DFT results

A dilute Lu impurity in FeB-type ZrSi was studied in r2SCAN, where its ΔH_sol(Lu on Zr site) equals -1.54 eV, its Zr-site substitutional solution enthalpy of Lu at solute saturation equals 0.14 eV, its Lu_Zr defect relaxation volume ΔV_rel equals 3.3 Å^3 and its solute–vacancy binding energy of Lu substituting for Zr equals 0.03 eV.
Within PBEsol, the (100) surface of B2 ScIr (Pm-3m) is found to have a surface energy of 2.5 J m-2.
the (101̄1) CdAs₂O₆ surface (#162) (on: cation) was studied in r2SCAN, where its adsorption energy E_ads of CO on a surface metal or metalloid cation equals -0.54 eV, its adsorption energy E_ads of H₂O on a surface metal or metalloid cation equals -1.24 eV and its E_ads(CO) − E_ads(H₂O) on a metal or metalloid ion equals 0.70 eV.
Measurements on USb (Fm-3m) find a formation enthalpy of -138.1 kJ/mol (298.15 K, National Bureau of Standards selected thermochemical value). Within r2SCAN, USb (Pm-3m) is found to have a heat of formation of -0.6 eV atom⁻¹.
As measured, Mn3TeO6 (R-3) has a density of 5.31 g/cm³ (Mg3TeO6 type, X-ray density). Within r2SCAN, Mn3TeO6 (R-3) is found to have a mass per unit volume of 5.36 g/cm³, an energy relative to competing phases of 125 meV/atom and an E_coh of 4.58 eV atom⁻¹.
A nitrogen interstitial defect in calcio-olivine (Ca₂SiO₄) was studied in r2SCAN (remark: with the framework broken), where its Eb of one added N atom equals -3.85 eV.
the (011̄1) Ce₂Co₁₅Ga₂ surface (#166) was studied in r2SCAN, where its surface energy equals 2.0 J m-2.
Within r2SCAN, CaNi₂Cu₃ (#65) is found to have a mass per unit volume of 6.87 g/cm³, an energy relative to competing phases of -3 meV/atom, an E_coh of 3.95 eV atom⁻¹ and a DOS(EF) of 0.48 per eV per atom.
the (001) MgZr₂Ag surface (#99) was studied in r2SCAN, where its surface energy equals 1.1 J m-2.
Within r2SCAN, Mg5ZrPd6 (Immm) is found to have a heat of formation of -0.7 eV atom⁻¹.
Within r2SCAN+rVV10, for its lowest face, Ruddlesden-Popper Sr₃Fe₂O₆ is found to have a specific surface energy of 0.89 J m-2 and a surface ionization energy of 3.70 eV.
ZrCuGe (Pnma) was studied in r2SCAN, where its magnetic moment equals 0.0 μ_B/atom.